{"compound": "BiVTe4", "space_group": "P2/m", "method": "PBE", "electronic density of states near the Fermi level (within about 0.2 eV) [states/eV per atom]": 0.596, "spin polarization around the Fermi energy [%]": 38.86, "maximum site-projected spin moment [μB]": 1.155}
{"compound": "Ca1 Ga1 Li1", "space_group": "P-6m2", "system": "in the unit cell of LiCaSn", "method": "PBEsol", "remark": "without LO-TO splitting", "ω_max(Γ) [cm^-1]": 316}
{"compound": "Bi1 Ga2 La1 O6", "space_group": "R32", "method": "MACE-MPA-0 (machine-learned potential)", "atomic volume [A^3/atom]": 12.2}
{"compound": "As2 Ga4 In1 N3", "space_group": "R3m", "method": "PET-OMAD-S (machine-learned potential)", "single-crystal elastic constant C44 [GPa]": 39.79}
{"compound": "zinc-blende AlAs", "space_group": "F-43m", "method": "PBEsol", "ΔH_f [eV per atom]": -0.44, "observed": "formation enthalpy = -29 kcal/mol"}
{"compound": "Hf5Zr2N7", "space_group": "C2/m", "system": "+1% biaxial strain in the (010) plane", "method": "PBE", "longest Hf bond length in the first coordination shell [Å]": 2.320, "strain perpendicular to the (010) plane [%]": -0.673}
{"compound": "Sc3AuN", "space_group": "Pm-3m", "method": "LDA", "lowest q = 0 optical phonon frequency ν_opt (minus sign if imaginary) [cm^-1]": 104.9}
{"compound": "rhombohedral graphite (C)", "space_group": "R-3m", "system": "+1.5% biaxial strain in the (0001) plane", "method": "GFN1-xTB (tight binding)", "strain energy E_s [meV atom⁻¹]": 17.26, "average in-plane stress (tensile positive) [GPa]": 20.81}
{"compound": "Hf1 Mo1 Si4 Ti2", "space_group": "Pmm2", "method": "PET-OMAD-S (machine-learned potential)", "remark": "doubtful: it relaxed to a cell whose proportions differ from the given one's by over 8%", "lowest q = 0 optical phonon frequency ν_opt (minus sign if imaginary) [cm^-1]": 88.47}
{"compound": "Al2 Rh1", "space_group": "P4/mmm", "method": "PBE", "ΔH_f [eV per atom]": -0.69}
{"compound": "Au1 In1 O1", "space_group": "Cmme", "method": "r2SCAN", "electronic density of states near the Fermi level (within about 0.2 eV) [states/eV per atom]": 0.068}
{"compound": "CuSe", "space_group": "P42/mmc", "method": "PBEsol", "atomic volume [A^3/atom]": 20.4, "observed": "CuSe (P63/mmc): volume = 19.31 Å³/atom (diffraction)"}
{"compound": "zinc-blende AgBr", "method": "PBE", "remark": "doubtful", "static dielectric constant ε_0": 7.6, "observed": "AgBr (Fm-3m): static permittivity = 13.1 (at 2 MHz)"}
{"compound": "Ga1 Mo4 Te8", "space_group": "F-43m", "system": "(001) plane strained biaxially by +2%", "method": "PET-OMat-S (machine-learned potential)", "strain energy E_s [meV atom⁻¹]": 6.987, "average in-plane stress (tensile positive) [GPa]": 2.107}
{"compound": "Pt1 S2", "system": "two-dimensional (2D) nanosheet", "method": "PBEsol", "electron affinity χ [eV]": 4.60}
{"compound": "half-Heusler HfPtSn", "method": "PET-OMat-S (machine-learned potential)", "atomic volume [A^3/atom]": 21.6, "observed": "volume = 20.94 Å³/atom (diffraction)"}
{"compound": "Mo3 P2 Ru3", "space_group": "Pm", "system": "at p = 4 GPa", "method": "PBEsol", "atomic volume [A^3/atom]": 13.8}
{"compound": "2H-WS2", "space_group": "P63/mmc", "system": "+1.5% biaxial strain in the (0001) plane", "method": "GFN1-xTB (tight binding)", "computed band gap [eV]": 1.52, "observed": "unstrained WS2 (2H, P63/mmc): band gap = 1.35 eV"}
{"compound": "ordered PdGe₀.₅Si₀.₅", "space_group": "P4/mmm", "system": "at p = 8 GPa", "method": "PBEsol", "remark": "doubtful", "⟨v_F⟩ [10⁵ m/s]": 7.304}
{"compound": "3C-SiC", "space_group": "F-43m", "method": "PBEsol+D3", "atomic volume [A^3/atom]": 10.4, "observed": "volume = 10.35 Å³/atom (diffraction)"}
{"compound": "Mg2Pb", "space_group": "Fm-3m", "method": "PBE", "atomic volume [A^3/atom]": 27.6, "observed": "volume = 26.62 Å³/atom (diffraction)"}
{"compound": "Al2 As1 O8 P1", "space_group": "I-4", "system": "under biaxial strain of +2.4% in the (001) plane, other dimensions fixed", "method": "PBEsol", "strain energy E_s [meV atom⁻¹]": 1.671, "average in-plane stress (tensile positive) [GPa]": 0.984}
{"compound": "ordered W₀.₅Mo₀.₅", "space_group": "Cmmm", "method": "EAM (force field)", "ΔE relative to Ama2 [meV atom⁻¹]": -76.24}
{"compound": "C1 W1", "space_group": "P6₃mc", "method": "PBEsol", "crystallographic density D_x [g/cm^3]": 13.07, "⟨d_NN⟩ [Å]": 1.989, "lattice parameter a [Å]": 3.114, "cell parameter along the c axis [Å]": 11.85, "average nearest-neighbor distance at the 4-coordinate W site [Å]": 2.031, "observed": "C1 W1 (P-6m2): density = 15.5 g/cm³ (ceramic, true specific gravity)"}
{"compound": "ordered Ga₀.₅Al₀.₅", "space_group": "C2/m", "method": "LAK", "⟨v_F⟩ [10⁵ m/s]": 13.60}
{"compound": "Hf1 Se8 Sn2 Zr1", "space_group": "C2", "system": "(010) plane strained biaxially by -1%", "method": "PBEsol", "strain energy E_s [meV atom⁻¹]": 0.323, "average in-plane stress (tensile positive) [GPa]": -0.113}
{"compound": "Ca", "space_group": "I4/mmm", "method": "PBE+D3", "electronic density of states near the Fermi level (within about 0.2 eV) [states/eV per atom]": 1.418, "⟨v_F⟩ [10⁵ m/s]": 3.163}
{"compound": "MgCdPb2O4", "space_group": "Pm", "system": "+3.6% shear strain between [001] and [010]", "method": "PBE", "⟨d_NN⟩ [Å]": 2.104, "minimum first-shell coordination distance d_min of O [Å]": 1.941, "longest O bond length in the first coordination shell [Å]": 2.371}
{"compound": "Mg1 S3", "space_group": "Pmm2", "method": "PBE", "remark": "doubtful", "electronic density of states near the Fermi level (within about 0.2 eV) [states/eV per atom]": 0.136}
{"compound": "Al2 S4 Zn1", "system": "two-dimensional (2D) nanosheet", "method": "rev-vdW-DF2", "average in-plane Young's modulus Y_2D [N/m]": 119.9}
{"compound": "Gd1 Pd1", "space_group": "Cmcm", "system": "-0.5% [010] uniaxial strain", "method": "PBEsol", "longest Gd bond length in the first coordination shell [Å]": 2.990, "mean transverse strain ε_trans [%]": 0.210}
{"compound": "Br2 Cu1 Li1", "system": "two-dimensional (2D) nanosheet, uniaxially strained in-plane by +0.5%, normal to a shortest lattice vector", "method": "MACE-MPA-0 (machine-learned potential)", "strain energy E_s [meV atom⁻¹]": 0.057, "uniaxial stress (tension positive) [N/m]": 0.083}